When CsAu (P6_3/mmc, hexagonal) is calculated with r²SCAN+rVV10, the heat of formation is -0.3 eV/atom.
When BaLa2O4 (Fd-3m, cubic) is calculated with DFT (r2SCAN), the ε_inf is 3.71, the lowest zone-centre optical mode frequency is 69 cm-1 and the frequency of the highest optical mode at the Γ point (LO–TO splitting included) is 492 cm-1.
We ran hybrid DFT (HSE06) on Föppl-structure Li2O2 and found that its theoretical smallest direct band-gap energy E_g,dir is 4.45 eV. As measured, it has an optical gap of 3.0 eV (powder, 295 K, UV/Vis diffuse reflectance).
We ran DFT (r2SCAN) on LaTiTaO6 (Pna2_1, orthorhombic) and found that its net spin moment is 0.0 Bohr magnetons per atom.